Calculated properties

formula & space group & method & ΔH_f [eV per atom] & measured \\
\hline
ordered K1.5Na0.5S2O3 & P-3m1, No. 164 & HSE06 & -1.54 & - \\
RbBr2F & Pmc21, No. 26 & r²SCAN & -1.45 & - \\
Li4(O2)F3 & R-3m, No. 166 & r²SCAN & -2.44 & - \\
Mg2Pt & I4/mcm, No. 140 & PBEsol & -0.67 & formation enthalpy = -195.6 kJ/mol (powder, 298 K, solution calorimetry in tin) \\
NaLiGa2Te4 & C2/c & r²SCAN+rVV10 & -0.64 & - \\
KGe5As3P4 & Pmc21 & r²SCAN+rVV10 & -0.14 & - \\
RaSr3 & P63/mmc, No. 194 & PBEsol & 0.02 & - \\
Tl2AgScCl6 & C2/m, No. 12 & r²SCAN+rVV10 & -1.65 & - \\
TaH2 & P63mc, No. 186 & r²SCAN & -0.15 & - \\
CsZnCl3 & Amm2, No. 38 & r²SCAN+rVV10 & -1.84 & - \\
TlCrSe2 & R-3m, No. 166 & r²SCAN+rVV10 & -0.71 & - \\
NbNS & P21/m, No. 11 & r²SCAN+rVV10 & -1.06 & - \\